Computed values

Crystal	Space group	System	Theory	V/N [Å^3/atom]	experiment
Cd3PbSSe3	#25	-	PET-OMat-S (machine-learned potential)	31.3	-
O8SiSn6	#216	at 5 GPa	PBEsol	16.6	O8SiSn6 (P63mc) at ambient pressure: volume 18.77 Å³/atom (diffraction)
Bi2GeMg	#122	-	PBEsol	34.1	-
CuAl	Pm-3m	+2.4% biaxial strain in the (001) plane	LDA	12.5	unstrained CuAl (C2/m): volume 14.03 Å³/atom (diffraction)